First-principles data

Within PBEsol, Ca2O6TiZr (space group P4/mmm) is found to have a density of 4.139 g/cm³, a mean distance to the nearest neighbour of 2.106 Å, a lattice constant a of 3.995 Å, a lattice constant c of 7.923 Å and a mean distance from the Ca site to its 12 nearest neighbours of 2.819 Å.
Within PBEsol, L10 FePd is found to have a density of 10.23 g/cm³, a mean distance to the nearest neighbour of 2.645 Å, a lattice constant a of 2.662 Å, a lattice constant c of 3.716 Å and a mean distance from the Pd site to its 12 nearest neighbours of 2.651 Å. Experiment gives it a = 2.73, c = 3.73 Å (L1_0, small primitive tetragonal cell).
N2OTi2 (space group Cmc2_1) was studied in PBE, where its density equals 2.785 g/cm³, its mean distance to the nearest neighbour equals 1.857 Å, its lattice constant a equals 10.08 Å, its lattice constant b equals 6.052 Å, its lattice constant c equals 5.463 Å and its mean distance from the Ti site to its 4 nearest neighbours equals 1.894 Å.
Within PBE, alpha-Li2O (+2.4% biaxial strain in the (001) plane) is found to have a density of 1.919 g/cm³, a mean distance to the nearest neighbour of 2.033 Å, a shortest distance from Li to its first shell of neighbours of 2.033 Å, a longest distance from Li to its first shell of neighbours of 2.033 Å and a strain normal to the (001) plane of -0.418 %. As measured, unstrained Li2O (CaF2 type, Fm-3m) has a density of 2.013 g/cm³.
Within PBE, kesterite Cu2MnS4Sn is found to have a density of 4.286 g/cm³, a mean distance to the nearest neighbour of 2.354 Å, a lattice constant a of 5.488 Å, a lattice constant c of 11.04 Å and a mean distance from the Mn site to its 4 nearest neighbours of 2.400 Å. When Cu2MnS4Sn (tetragonal, I-42m) is measured, the density is 4.38 g/cm³.
Within PBE, Al2CMo2N3 (space group P3m1) is found to have a density of 6.382 g/cm³, a mean distance to the nearest neighbour of 2.121 Å, a lattice constant a of 2.862 Å, a lattice constant c of 11.00 Å and a mean distance from the Al site to its 6 nearest neighbours of 2.109 Å.
LiAu (space group R-3m) was studied in PBEsol, where its density equals 11.03 g/cm³, its mean distance to the nearest neighbour equals 2.707 Å, its lattice constant a equals 2.880 Å, its lattice constant c equals 12.82 Å and its shortest distance from Au to another atom equals 2.707 Å.
cubic BaO3V was studied in PBE, where its density equals 6.286 g/cm³, its mean distance to the nearest neighbour equals 2.148 Å, its lattice constant a equals 3.967 Å and its mean distance from the V site to its 6 nearest neighbours equals 1.983 Å. In experiments on it, a = 3.943 Å (295 K, Rietveld analysis of diffraction data).
Within PBE, Al3As2Sb (space group P3m1) is found to have a density of 3.796 g/cm³, a mean distance to the nearest neighbour of 2.515 Å, a lattice constant a of 4.171 Å, a lattice constant c of 20.47 Å and a mean distance from the Sb site to its 4 nearest neighbours of 2.635 Å.
Within PBEsol, BaGa2Li2 (space group I4/mmm) is found to have a density of 4.157 g/cm³, a mean distance to the nearest neighbour of 2.752 Å, a lattice constant a of 4.944 Å, a lattice constant c of 9.498 Å and a mean distance from the Ba site to its 18 nearest neighbours of 3.561 Å.
CuFeH4 (space group Cmmm) was studied in PBEsol, where its density equals 5.050 g/cm³, its mean distance to the nearest neighbour equals 1.661 Å, its lattice constant a equals 5.588 Å, its lattice constant b equals 5.901 Å, its lattice constant c equals 2.461 Å and its mean distance from the H site to its 3 nearest neighbours equals 1.695 Å.
Within PBEsol, MgTe (space group P6_3mc) is found to have a density of 3.785 g/cm³, a mean distance to the nearest neighbour of 2.786 Å, a lattice constant a of 4.553 Å, a lattice constant c of 22.27 Å and a mean distance from the Mg site to its 4 nearest neighbours of 2.787 Å. Experimentally, MgTe (wurtzite, P63mc) has a density of 3.85 g/cm³.
GaN2Y (space group P-3m1) was studied in PBEsol, where its density equals 6.520 g/cm³, its mean distance to the nearest neighbour equals 2.268 Å, its lattice constant a equals 3.248 Å, its lattice constant c equals 15.61 Å and its mean distance from the Ga site to its 6 nearest neighbours equals 2.214 Å.
NbS5Ta (space group Pmn2_1) was studied in PBE, where its density equals 3.193 g/cm³, its mean distance to the nearest neighbour equals 2.266 Å, its lattice constant a equals 4.598 Å, its lattice constant b equals 6.764 Å, its lattice constant c equals 14.52 Å and its mean distance from the S site to its first shell of neighbours equals 2.517 Å.
ScGa2Al3N6 (space group Cm) was studied in PBEsol, where its density equals 4.274 g/cm³, its mean distance to the nearest neighbour equals 1.915 Å, its lattice constant a equals 5.565 Å, its lattice constant b equals 9.623 Å, its lattice constant c equals 5.069 Å and its β of the conventional cell equals 90.07 °.
Within LDA, AuMn6N2Zn (space group P4/mmm) is found to have a density of 9.799 g/cm³, a mean distance to the nearest neighbour of 2.018 Å, a lattice constant a of 3.727 Å, a lattice constant c of 7.562 Å and a mean distance from the Au site to its 12 nearest neighbours of 2.711 Å.
Within r2SCAN, ZrSiC2 (space group P3m1) is found to have a density of 4.453 g/cm³, a mean distance to the nearest neighbour of 1.982 Å, a lattice constant a of 3.335 Å, a lattice constant c of 22.19 Å and a mean distance from the Zr site to its 4 nearest neighbours of 2.144 Å.
AsSe3Te3Y5 (space group P3m1) was studied in PBE+D3(BJ), where its density equals 5.616 g/cm³, its mean distance to the nearest neighbour equals 2.874 Å, its lattice constant a equals 4.144 Å, its lattice constant c equals 22.65 Å and its mean distance from the Y site to its first shell of neighbours equals 3.033 Å.
3R-Se2W was studied in rev-vdW-DF2, where its density equals 9.158 g/cm³, its mean distance to the nearest neighbour equals 2.546 Å, its lattice constant a equals 3.306 Å, its lattice constant c equals 19.64 Å and its mean distance from the Se site to its 3 nearest neighbours equals 2.546 Å. Experiment gives Se2W (hexagonal, P63/mmc) a density of 9.2 g/cm³ (298 K).
Within PBEsol, HfMn2 (space group P63/mmc) is found to have a density of 11.86 g/cm³, a mean distance to the nearest neighbour of 2.528 Å, a lattice constant a of 4.824 Å, a lattice constant c of 8.010 Å and a mean distance from the Hf site to its 16 nearest neighbours of 2.873 Å. In experiments on it, a = 5.007, c = 8.237 Å (MgZn2 type (C14)).
Within r2SCAN, Al5C6Zr (space group C2/m) is found to have a density of 4.008 g/cm³, a mean distance to the nearest neighbour of 2.122 Å, a lattice constant a of 9.613 Å, a lattice constant b of 4.410 Å, a lattice constant c of 6.142 Å and a β of the conventional cell of 108.4 °.
Within PBE, Os2Hg2O7 (space group Fd-3m) is found to have a density of 10.65 g/cm³, a mean distance to the nearest neighbour of 2.027 Å, a lattice constant a of 10.37 Å and a mean distance from the Os site to its 6 nearest neighbours of 1.946 Å. In the lab, Os2Hg2O7 (Fd-3m) shows a = 10.249 Å (cubic pyrochlore, 300 K, powder XRD).
Within PBEsol, BiFeO3 (space group R3c) (remark: not the ground state; doubtful) is found to have a density of 9.087 g/cm³, a mean distance to the nearest neighbour of 2.025 Å, a lattice constant a of 5.449 Å, a lattice constant c of 13.34 Å and a mean distance from the Fe site to its 6 nearest neighbours of 1.958 Å. In experiments on it, the density is 8.331 g/cm³ (perovskite, from unit-cell volume) and a = 5.588, c = 13.867 Å (trigonal).
La2ScGaO6 (space group Fm-3m) was studied in PBEsol, where its density equals 6.624 g/cm³, its mean distance to the nearest neighbour equals 2.110 Å, its lattice constant a equals 7.883 Å and its mean distance from the Ga site to its 6 nearest neighbours equals 1.930 Å.
Within PBEsol, Ge8Hf2NbW (space group Pmmm) is found to have a density of 10.28 g/cm³, a mean distance to the nearest neighbour of 2.758 Å, a lattice constant a of 3.356 Å, a lattice constant b of 6.733 Å, a lattice constant c of 8.688 Å and a mean distance from the Hf site to its 10 nearest neighbours of 2.873 Å.
AsIn2Sb (space group P-4m2) was studied in PBE, where its density equals 5.366 g/cm³, its mean distance to the nearest neighbour equals 2.748 Å, its lattice constant a equals 4.535 Å, its lattice constant c equals 6.415 Å and its mean distance from the As site to its 4 nearest neighbours equals 2.718 Å.
HfMoS3 (space group P2_1/m) was studied in PBEsol, where its density equals 7.089 g/cm³, its mean distance to the nearest neighbour equals 2.449 Å, its lattice constant a equals 6.168 Å, its lattice constant b equals 3.296 Å, its lattice constant c equals 8.866 Å and its β of the conventional cell equals 105.6 °.
Within rev-vdW-DF2, Pb3C2Ge (space group P63mc) is found to have a density of 8.584 g/cm³, a mean distance to the nearest neighbour of 2.395 Å, a lattice constant a of 3.953 Å, a lattice constant c of 20.53 Å and a mean distance from the Pb site to its first shell of neighbours of 2.370 Å.
O2V (space group Fm-3m) was studied in LDA, where its density equals 5.466 g/cm³, its mean distance to the nearest neighbour equals 2.015 Å, its lattice constant a equals 4.654 Å and its mean distance from the V site to its 8 nearest neighbours equals 2.015 Å. In the lab, O2V (monoclinic, P21/c) shows a density of 4.65 g/cm³ (X-ray density).
Within r2SCAN+D3(BJ), ZrSnSe4 (space group P-3m1) is found to have a density of 5.616 g/cm³, a mean distance to the nearest neighbour of 2.700 Å, a lattice constant a of 3.806 Å, a lattice constant c of 12.39 Å and a mean distance from the Se site to its 3 nearest neighbours of 2.700 Å.
Within r2SCAN, FeMgO2 (space group C2/m) (remark: not the ground state) is found to have a density of 4.886 g/cm³, a mean distance to the nearest neighbour of 2.081 Å, a lattice constant a of 5.208 Å, a lattice constant b of 2.937 Å, a lattice constant c of 5.230 Å and a β of the conventional cell of 107.7 °.
InO6Sn2Ta (space group P4/mmm) was studied in PBE, where its density equals 7.464 g/cm³, its mean distance to the nearest neighbour equals 2.163 Å, its lattice constant a equals 4.100 Å, its lattice constant c equals 8.326 Å and its mean distance from the In site to its 6 nearest neighbours equals 2.099 Å.